Simulation summary

Crystal	Space group	System	Functional	Result	measured
Al3Ga5Se5Te3	P3m1	phosphorus-for-selenium substitution (PSe) (site 5 of 5), site fraction 1/15	r²SCAN+D3(BJ)	cell length a 3.882 Å; unit cell dimension c 32.58 Å; average nearest-neighbor distance at the 3-coordinate dopant site 2.349 Å; volumetric strain based on volume per atom -1.276 %	-
rutile GeO2	P42/mnm	-	r²SCAN	cell length a 4.414 Å; unit cell dimension c 2.878 Å; crystal density 6.197 g/cc; mean distance to the closest neighbouring atom 1.881 Å; shortest interatomic distance d_min 1.881 Å	a = 4.395, c = 2.86 Å (X-ray diffraction), density 6.24 g/cm³ (tetragonal)
Ag9GaSn17	I4mm	-	r²SCAN	cell length a 9.475 Å; unit cell dimension c 14.13 Å	-
thortveitite-type Ge2In2O7	-	-	GGA-PBEsol	cell length a 6.654 Å; b-axis lattice constant 8.867 Å; unit cell dimension c 4.961 Å	a = 6.647, b = 8.773, c = 4.918 Å (300 K, X-ray diffraction, on the paper's own axes)
GeMg2	P-62m	-	r²SCAN	cell length a 7.076 Å; unit cell dimension c 4.125 Å; crystal density 3.377 g/cc; mean distance to the closest neighbouring atom 2.749 Å; shortest interatomic distance d_min 2.673 Å	GeMg2 (cubic, Fm-3m): density 3.09 g/cm³
L12 FePd3	-	-	GGA-PBEsol	cell length a 3.826 Å	a = 3.853 Å (AuCu3 type, partially ordered, 9% Pd on Fe sites, X-ray powder diffraction)
BaIn3Pt	P4/nmm	-	r²SCAN	cell length a 4.859 Å; unit cell dimension c 11.44 Å	-
CoNi2	-	(001) surface slab, around 12 Å thick, {111} surface in the parent cubic setting	GGA-PBEsol	cell length a 4.237 Å; b-axis lattice constant 4.247 Å; mean distance to the closest neighbouring atom 2.415 Å; out-of-plane distance between the outermost atoms 9.950 Å	-